Calculated properties

Calculations on TaHf2C2N in P3m1 with GGA-PBEsol yield a DOS near E_F (about ±0.2 eV) of 0.270 states/eV per atom, a G_VRH of 193.0 GPa, an aggregate Young's modulus Y (VRH) of 471.8 GPa, a stiffness matrix element C11 of 529.4 GPa, a stiffness matrix element C12 of 149.1 GPa and a stiffness matrix element C13 of 171.6 GPa.
Calculations on TiRhSb in F-43m (on the lattice of TiCoSb) with LDA yield a calculated lowest direct band-gap energy E_dir of 1.970 eV.
With MACE-MPA-0 (machine-learned potential), we obtain for D022 Al3V in I4/mmm a volume of 14.2 Å³/atom.
With r²SCAN, we obtain for nickeline (NiAs) (at 15 GPa) a DOS near E_F (about ±0.2 eV) of 0.389 states/eV per atom, a Fermi-surface average of v_F of 6.687 10⁵ m/s, an unscreened plasma energy averaged over polarisation directions of 6.993 eV, an intraband plasma frequency ω_p (E ∥ ab) of 6.859 eV, a Drude plasma energy ħω_p along the c axis of 7.253 eV and a ρ_0λ averaged over transport directions of 8.577 10⁻¹⁶ Ω m².
With r²SCAN, we obtain for AlLaSi in P-6m2 (on the lattice of SrAlSi) a Fermi-surface average of v_F of 4.412 10⁵ m/s, an unscreened plasma energy averaged over polarisation directions of 2.828 eV, an intraband plasma frequency ω_p (E ∥ ab) of 2.946 eV, a Drude plasma energy ħω_p along the c axis of 2.575 eV, a ρ_0λ averaged over transport directions of 35.17 10⁻¹⁶ Ω m² and a product of resistivity and electron mean free path in the ab plane of 33.10 10⁻¹⁶ Ω m². As measured, unstrained AlLaSi (I41md) has a plasma energy of 1.49 eV (single crystal, 295 K, infrared reflectivity).
Calculations on cubic perovskite SnBaO3 with r2SCAN+D3(BJ) (remark: doubtful) yield a harmonic mean of the directional hole effective masses of 1.016 m_0.
With GGA-PBEsol, we obtain for TiTa3C4 in Pm-3m (remark: doubtful) a formation energy referenced to the Fm-3m phases of TaC and TiC of -55.78 meV/atom.
Calculations on B1 SrSe with LDA yield a harmonic mean of the directional hole effective masses of 0.395 m_0.